NbMoSe4 (P-6m2, no. 187) | rev-vdW-DF2 | ρ 6.583 g/cm^3 | average nearest-neighbor distance 2.573 angstrom | cell length a 3.376 angstrom | cell parameter along the c axis 12.90 angstrom | ⟨dNN⟩ (Nb site, 6-fold coordination) 2.592 angstrom
InAu3Se2 (Pmma, no. 51) | DFT-PBEsol | cell volume per atom 27.0 Å^3/atom
Zr3TiSiAl3 (Pm) | PET-OMat-S (machine-learned potential) | bulk elastic modulus 108 GPa
WMo2 (C2/m, no. 12), (001) in-plane biaxial strain of -1% | DFT-PBEsol | first-shell W bond distance (max.) 2.727 angstrom | εzz (z normal to the (001) plane) 0.876 %
ordered Si0.5Ge0.5 (P63/mmc, no. 194) | PET-OMat-S (machine-learned potential) (remark: doubtful: it relaxed to a cell whose proportions differ from the given one's by over 8%) | E − E(Pm) 370.4 meV atom⁻¹
MgCd2O3 (P-3m1, no. 164), (0001) in-plane biaxial strain of +2% | MACE-MPA-0 (machine-learned potential) (remark: without LO-TO splitting) | highest phonon wavenumber at q = 0 (without LO–TO splitting) 477 cm-1
defect chalcopyrite CdAl2Te4 (I-4, no. 82), (001) in-plane biaxial strain of +3% | DFT-HSE06 | calculated E_gap 2.45 eV
Hf3TaTi2N6 (C2/m, no. 12) | PET-OMAD-S (machine-learned potential) (remark: without LO-TO splitting) | highest phonon wavenumber at q = 0 (without LO–TO splitting) 618 cm-1
rock-salt SnSb (Fm-3m) | DFT (LDA) | cell volume per atom 27.6 Å^3/atom [experimental value: volume = 28.79 Å³/atom (diffraction)]
Ti2CrN3 (P-3m1, no. 164) | DFT-PBEsol | cell volume per atom 9.0 Å^3/atom
Y2S2Se (P-3m1, no. 164) | HSE03 | calculated E_gap 2.02 eV
ordered W0.5Mo0.5O3 (Cmcm, no. 63), (001) in-plane biaxial strain of -4.5% | LAK | calculated E_gap 0.88 eV
Na2HgO2 (I4/mmm, no. 139), (001) in-plane biaxial strain of +2.4% | DFT (LDA) | cell volume per atom 14.7 Å^3/atom [experimental value: unstrained Na2HgO2 (I4/mmm): volume = 15.58 Å³/atom (diffraction)]
Ca2ScNbO6 (P4/mmm, no. 123) | DFT (LDA) | calculated E_gap 1.38 eV
Ge2SbGaTe5 (P3m1), +1% biaxial strain in the (0001) plane, other dimensions held | rev-vdW-DF2 | average nearest-neighbor distance 2.943 angstrom | shortest Ge–neighbor distance in the first coordination shell 2.950 angstrom | first-shell Ge bond distance (max.) 3.019 angstrom
SnSi2Ge3 (Imm2), -2% uniaxial strain along [010] | DFT-PBEsol | first-shell Sn bond distance (max.) 2.624 angstrom | average lateral strain 0.421 %
MgSi2 (R-3m, no. 166), +0.8% strain applied along the [0001] axis | DFT-PBEsol | cell volume per atom 19.1 Å^3/atom
ordered PbS0.5Se0.5 (R-3m, no. 166) | DFT-r2SCAN | calculated minimum vertical band gap 0.746 eV [experimental value: PbS0.5Se0.5 (alloy, Fm-3m): band gap = 0.33 eV (300 K)]
TaCrN2 (P4/mmm, no. 123) | DFT-r2SCAN | ρ 10.77 g/cm^3 | average nearest-neighbor distance 2.137 angstrom | cell length a 3.069 angstrom | cell parameter along the c axis 4.274 angstrom | ⟨dNN⟩ (Cr site, 6-fold coordination) 2.159 angstrom
α-lithium gallate (R-3m, no. 166) | GW (G0W0@PBE) | calculated E_gap 6.13 eV [experimental value: LiGaO2 (orthorhombic, Pna21): band gap = 5.6 eV]
CuAu-ordered Ga2PAs (P-4m2), +1% biaxial strain in the (100) plane | DFT-PBEsol | total energy per atom referenced to zero strain 1.851 meV atom⁻¹ | ⟨σ∥⟩ (tension positive) 1.631 GPa
NaGdO2 (I41/amd, no. 141) | LDA+U | magnetization M 1.75 μB/atom
t-hafnium oxide, -2% strain applied along the [001] axis | DFT-PBEsol | calculated minimum vertical band gap 4.545 eV [experimental value: unstrained HfO2 (monoclinic, P21/c): smallest direct gap = 5.61 eV (powder, 300 K, diffuse reflectance)]
Cu6SbAsS8 (Pm, no. 6), (100) in-plane biaxial strain of +2.4% | PET-OMAD-S (machine-learned potential) | total energy per atom referenced to zero strain 9.293 meV atom⁻¹ | ⟨σ∥⟩ (tension positive) 3.342 GPa
ordered Ge1.5Si1.5N4 (Pm, no. 6), (001) in-plane biaxial strain of -3% | HSE06@PBE | calculated E_gap 4.68 eV
In3CuS3Te2 (P-62m, no. 189) | DFT (LDA) | density of states within about 0.2 eV of the Fermi energy 0.285 states/eV per atom
chalcopyrite CdSiAs2 (I-42d) | DFT-PBEsol | cell length a 5.875 angstrom | cell parameter along the c axis 10.96 angstrom | ρ 5.096 g/cm^3 | average nearest-neighbor distance 2.430 angstrom [experimental value: a = 5.884, c = 10.882 Å (chalcopyrite, 298 K), density = 5.12 g/cm³ (chalcopyrite, X-ray density, X-ray diffraction)]
In4NP2As (R3m) | DFT-PBEsol | cell length a 4.033 angstrom | cell parameter along the c axis 39.92 angstrom | ρ 5.405 g/cm^3 | average nearest-neighbor distance 2.413 angstrom
ZnSiN2 (zinc silicon nitride) (R3m, no. 160) | DFT (LDA) (remark: without LO-TO splitting) | highest phonon wavenumber at q = 0 (without LO–TO splitting) 1013 cm-1
CoNi2Si6 (I4/mmm), +1% uniaxial strain along [100] | DFT-r2SCAN | density of states within about 0.2 eV of the Fermi energy 0.151 states/eV per atom
TiPtSSe3 (P3m1, no. 156) | DFT-PBE (remark: doubtful: it includes the strain energy of another functional's geometry) | formation enthalpy -0.77 eV/atom
KLaTi2O6 (Pmm2, no. 25) | SevenNet-0 (machine-learned potential) (remark: without LO-TO splitting) | highest phonon wavenumber at q = 0 (without LO–TO splitting) 686 cm-1